First-principles data

crystal	space group	case	theory	result	experiment
GaTaO$_{4}$	Cmmm	gap: HSE06, wavelength: 589, thickness: 500	an independent-particle absorption spectrum (r2SCAN, shifted to HSE06's gap)	Abbe coefficient 32.7	-
CoCl$_{2}$	Cm	-	r2SCAN+rVV10	magnetization M 0.5 Bohr magnetons per atom	-
Sr$_{3}$Ca$_{2}$Fe$_{3}$O$_{12}$	P1	-	r2SCAN+U	formation energy -2.3 eV atom⁻¹	-
TlPb2ScS4	Cmmm	-	r2SCAN+rVV10	modulus of elasticity in shear 33 GPa; E 84 GPa	-
Yb2CCl2	P-3m1	-	DFT-r2SCAN	magnetization M 0.0 Bohr magnetons per atom	-
Re$_{2}$OBr$_{4}$Cl$_{2}$	C2/m	-	r2SCAN+rVV10	volumetric mass density 6.02 g cm⁻³; cohesive energy E$_{c}$ 3.72 eV atom⁻¹	-
NaSbSe2	P-1	-	DFT-r2SCAN	volumetric mass density 4.75 g cm⁻³; formation energy ΔE$_{cp}$ relative to the most competing phases 30 meV/atom; cohesive energy E$_{c}$ 2.90 eV atom⁻¹	NaSbSe2 (β, NaCl type, high-temperature modification, Fm-3m): density 4.73 g/cm³ (X-ray density)
PI$_{3}$	P2$_{1}$3	-	r2SCAN+rVV10, harmonic	min. optical phonon freq. at Γ (DFT-r2SCAN, neg. if imag.) 24 1/cm; highest Γ-point phonon frequency without LO-TO splitting (r2SCAN) 311 1/cm; lowest cell-doubling phonon frequency (r2SCAN, negative if imaginary) 15 1/cm; r2SCAN most negative phonon frequency (0 if no imaginary modes) 0 1/cm; phonon cutoff frequency from r2SCAN 320 1/cm; mean vibrational frequency from the r²SCAN functional 117 1/cm	-
MgB4C2N2	Cmce	-	DFT-r2SCAN	volumetric mass density 2.28 g cm⁻³; cohesive energy E$_{c}$ 6.38 eV atom⁻¹	-
neodymium cobalt boride NdCo4B	P6/mmm	-	DFT-r2SCAN	volumetric mass density 8.51 g cm⁻³	-
Ba$_{2}$SrCl$_{6}$	P-3m1	-	r2SCAN+rVV10	magnetization M 0.0 Bohr magnetons per atom	-
Cs$_{2}$Tl$_{3}$I$_{5}$Br$_{2}$	Amm2	-	DFT-HSE06	calculated lowest direct bandgap 1.23 eV	-
antifluorite K$_{2}$ReCl$_{6}$	-	-	DFT-HSE06	calculated lowest direct bandgap 3.09 eV; volumetric mass density 3.16 g cm⁻³	density 3.34 g/cm³
alpha-BaAlF$_{5}$	-	-	DFT-r2SCAN	average volume per atom 13 Å³/atom	volume 13.55 Å³/atom (diffraction)
NaAlS2	I-4m2	-	r2SCANh	average volume per atom 20 Å³/atom	-
LuCu$_{2}$	Imma	-	DFT-PBE	magnetization M 0.0 Bohr magnetons per atom	-
TiGe$_{2}$O$_{6}$	Pbcn	-	DFT-r2SCAN	average volume per atom 9 Å³/atom	-
CsFe4As3P	Amm2	-	DFT-r2SCAN	magnetization M 0.0 Bohr magnetons per atom	-
YNbN$_{2}$I$_{2}$	C2/m	-	r2SCAN+rVV10	magnetization M 0.0 Bohr magnetons per atom	-
UMoB$_{4}$	Cmmm	nonmagnetic calculation	DFT-r2SCAN	volumetric mass density 10.05 g cm⁻³; cohesive energy E$_{c}$ 6.52 eV atom⁻¹; N(E$_{F}$) 0.738 per eV per atom	-
CoNiBe$_{2}$	Fm-3m	-	DFT-r2SCAN	modulus of elasticity in shear 144 GPa; E 352 GPa	-
Ca2NH	Fd-3m	-	DFT-HSE06	calculated lowest direct bandgap 2.48 eV	-
Na$_{2}$CoTiO$_{4}$	P2/c	-	r2SCAN+U	largest atom-resolved magnetic moment 2.61 μB; μ$_{0M}$ 0.00 T; energy advantage of parallel spin alignment over the best alternative arrangement -1 meV per magnetic atom	-
TlY$_{2}$CoO$_{5}$	Immm	-	DFT-r2SCAN	formation energy -2.5 eV atom⁻¹	-
K2MnF6	Fm-3m	-	DFT-r2SCAN	formation energy -3.0 eV atom⁻¹	-
RbLu$_{2}$TaO$_{6}$	Cm	-	DFT-HSE06	calculated lowest direct bandgap 5.74 eV	-
Na$_{2}$MoO$_{3}$(SeO$_{3}$)	P6$_{3}$	-	r2SCAN+U	volumetric mass density 3.56 g cm⁻³	-
Sr$_{2}$PbTeO$_{6}$	C2/m	-	DFT-r2SCAN	ion-clamped dielectric constant (r²SCAN) 4.38	-
La$_{2}$InI$_{2}$	P-3m1	-	r2SCAN+rVV10	calculated electronic band gap 0.0 eV	-
Cs$_{2}$HfO$_{3}$	Cmcm	-	DFT-HSE06	magnetization M 0.0 Bohr magnetons per atom	-
TiW$_{4}$C$_{5}$	R-3m	nonmagnetic calculation	DFT-r2SCAN	formation energy -0.3 eV atom⁻¹	-
BeCN$_{2}$	P3$_{2}$21	-	r2SCAN+rVV10	average volume per atom 8 Å³/atom	-